When orthorhombic trinickel boride (Ni<sub>3</sub>B) in Pnma, orthorhombic is calculated with r²SCANh, the unit-cell edge length a is 5.090 Å, the lattice parameter b is 6.559 Å and the unit-cell edge length c is 4.336 Å. As measured, it has a = 5.227, b = 6.613, c = 4.39 Å (powder XRD, on the paper's own axes). When matlockite-type strontium chloride fluoride is calculated with HSE06+D3, the computed bandgap is 7.3 eV. When CsGeI3 in R3m is calculated with HSE06, the unit-cell edge length a is 8.464 Å and the unit-cell edge length c is 10.882 Å. Experiment gives it a = 8.358, c = 10.61 Å (293 K, diffraction). We ran vdW-DF2 on CsCl-type TmCd in Pm-3m and found that its unit-cell edge length a is 3.777 Å. As measured, TmCd (Pm-3m) has a = 3.66 Å. We ran r2SCAN on monoclinic neodymium dititanate (Nd<sub>2</sub>Ti<sub>2</sub>O<sub>7</sub>) in P2<sub>1</sub>, monoclinic (remark: of the electrons alone, at long wavelengths) and found that its refraction index is 2.25 and its n<sub>max</sub> − n<sub>min</sub> is 0.103. When alpha-niobium(IV) oxide is calculated with RPBE, the compression modulus is 189 GPa. Measurements on it find a bulk modulus of 234.55 GPa (tetragonal, 298 K, isothermal, Hill average from single-crystal constants, ultrasonic pulse). When 2H-molybdenum(IV) selenide (r2SCAN+rVV10 optimized structure) is calculated with CAM-B3LYP, the computed bandgap is 3.8 eV. Experiment gives MoSe2 (P63/mmc) a band gap of 1.1 eV (2H, indirect, bulk). When HfAu3 in Pmmn is calculated with B3LYP, the unit-cell edge length a is 4.938 Å, the lattice parameter b is 6.202 Å and the unit-cell edge length c is 4.957 Å. We ran MS2 on Mo2N in I41/amd and found that its unit-cell edge length a is 4.235 Å and its unit-cell edge length c is 7.929 Å. As measured, it has a = 4.2, c = 8.01 Å (tetragonal). When tetragonal zinc(II) bromide (ZnBr<sub>2</sub>) in I4<sub>1</sub>/acd, tetragonal is calculated with PBEsol, the volume per atom is 31 A^3/atom. As measured, ZnBr2 (I41/acd) has a volume of 29.42 Å³/atom (diffraction). We ran MS2 on orthorhombic rubidium copper vanadium sulfide Rb<sub>2</sub>CuVS<sub>4</sub> in Fddd, orthorhombic and found that its formation energy is -1.1 eV per atom. We ran r2SCAN on LiYF4 in I41/a and found that its unit-cell edge length c is 10.735 Å. When it is measured, a = 5.175, c = 10.74 Å (scheelite type). When rock salt caesium fluoride in Fm-3m, cubic is calculated with vdW-DF2, the computed min. direct gap is 5.36 eV. When orthorhombic intermetallic PrPt in Pnma, orthorhombic is calculated with optB88-vdW, the unit-cell edge length a is 7.400 Å, the lattice parameter b is 4.633 Å and the unit-cell edge length c is 5.772 Å. We ran PBE+D3 on C15 TaV<sub>2</sub> and found that its net spin moment is 0.0 Bohr magnetons per atom. When L12 NbRh<sub>3</sub> is calculated with BEEF-vdW, the orientation-averaged shear modulus G is 142 GPa, the effective isotropic Young modulus Y is 354 GPa, the polycrystalline Poisson's ratio ν is 0.252, the C<sub>11</sub> is 377 GPa, the C<sub>12</sub> is 169 GPa and the C<sub>13</sub> is 169 GPa.